First-principles data

Mg2CdZn2S5 [I-4m2, no. 119] (biaxial ε∥ = +3%, (001) plane) was studied in DD-RSH-CAM, where its computed band gap equals 3.97 eV.
Within PBEsol, NaLa2TaO6 [P2_1/c, no. 14] (+3% uniaxial deformation along [100], cell otherwise fixed) is found to have a computed band gap of 3.98 eV.
Within SCAN+rVV10, CaMgGe [P4/nmm, no. 129] is found to have a computed band gap of 0.29 eV.
Within HSE06, Ti2VC3 [Immm, no. 71] is found to have a computed band gap of 0.00 eV.
Within SCAN0, FrCsAt2 [P4/mmm, no. 123] (biaxial ε∥ = +1.6%, (001) plane) is found to have a computed band gap of 4.41 eV.
MgRhN [P4/mmm] was studied in HSE06, where its computed band gap equals 0.00 eV.
ZrGe2 [P6222] was studied in PBEsol, where its computed band gap equals 0.00 eV. Measurements on ZrGe2 (oC12 (ZrSi2), Cmcm) find a band gap of 0 eV (a metal, no gap).
PbTiF6 [Fm-3m, no. 225] was studied in HSE06, where its computed band gap equals 5.60 eV.
Within HSE06, Na2HgCl3I [P1, no. 1] (keeping the Ag2HgCl3I lattice) is found to have a computed band gap of 3.49 eV.
MgCu2SiS2Se2 [Fmm2, no. 42] was studied in LDA, where its computed band gap equals 1.28 eV.
Within HSE06+D3(BJ), ZrPtSTeSe2 [Cm] (remark: doubtful) is found to have a computed band gap of 0.23 eV.
InGaAlBN4 [I-4, no. 82] was studied in HISS, where its computed band gap equals 4.19 eV.
SnPtS2Se2 [P3m1, no. 156] was studied in vdW-DF-cx, where its computed band gap equals 0.50 eV.
SnBr2 [C2/m, no. 12] (at 4 gigapascals) was studied in HSE06, where its computed band gap equals 1.92 eV. In the lab, SnBr2 (Pnma) at ambient pressure shows a band gap of 3.4 eV (powder, 300 K, diffuse reflectance).
TaNb3Se2 [P4mm] (+1.5% biaxial strain in the (001) plane) was studied in HSE06+D3(BJ), where its computed band gap equals 0.00 eV.
PbBrI [P21/m] (+2% biaxial strain in the (100) plane) was studied in DSH, where its computed band gap equals 3.78 eV.
Within LDA, TiRh2Cu [P4/mmm] is found to have a computed band gap of 0.00 eV.
Within HSE06+D3(BJ), Au2BrI [P-42_1m, no. 113] (under uniaxial strain of +1% in the [110] direction) (remark: doubtful: it relaxed to a cell whose proportions differ from the given one's by over 8%) is found to have a computed band gap of 2.68 eV.
K4PdPtS4 [Cm] was studied in PBEsol, where its computed band gap equals 0.99 eV.
K2GeCl6 [I4/m] was studied in GW (G0W0@PBEsol), where its computed band gap equals 4.59 eV.
Sn3Ge5 [I-42m, no. 121] was studied in PBEsol, where its computed band gap equals 0.00 eV.
Within optPBE-vdW, In3Ga [Pm-3m, no. 221] is found to have a computed band gap of 0.00 eV.
RbLiZnF6 [P312] was studied in HSE03, where its computed band gap equals 0.00 eV.
Within BEEF-vdW, B4P3Sb [P3m1] (+0.5% uniaxial strain along [1-100]) (remark: doubtful: the gap is so narrow that the bands may be crossed or inverted) is found to have a computed band gap of 0.07 eV.